Computed values

alpha-V₂Cu₂O₇ / r2SCAN / dω/dP of the highest-frequency phonon 1.9 cm-1/GPa / γ_i of the highest-frequency mode 0.13 / minimum of −∂ln ω_i/∂ln V over modes with ω_i ≥ 50 cm-1 -3.7 / bulk modulus B 68 GPa [experiment: V2Cu2O7 (C2/c): bulk modulus 53.9 GPa (single crystal, single-crystal X-ray diffraction in helium)]
Cu3Au-type Zn₃Mn / r2SCAN / dω/dP of the highest-frequency phonon 4.9 cm-1/GPa / γ_i of the highest-frequency mode 1.98 / minimum of −∂ln ω_i/∂ln V over modes with ω_i ≥ 50 cm-1 1.98 / bulk modulus B 95 GPa
tetragonal CrNb₄Si₃ (No. 140) / r2SCAN / dω/dP of the highest-frequency phonon 4.3 cm-1/GPa / γ_i of the highest-frequency mode 1.70 / minimum of −∂ln ω_i/∂ln V over modes with ω_i ≥ 50 cm-1 0.7 / bulk modulus B 187 GPa
M-type LuTaO4 (C2/c) / r2SCAN / dω/dP of the highest-frequency phonon 2.9 cm-1/GPa / γ_i of the highest-frequency mode 0.60 / minimum of −∂ln ω_i/∂ln V over modes with ω_i ≥ 50 cm-1 -0.25 / bulk modulus B 172 GPa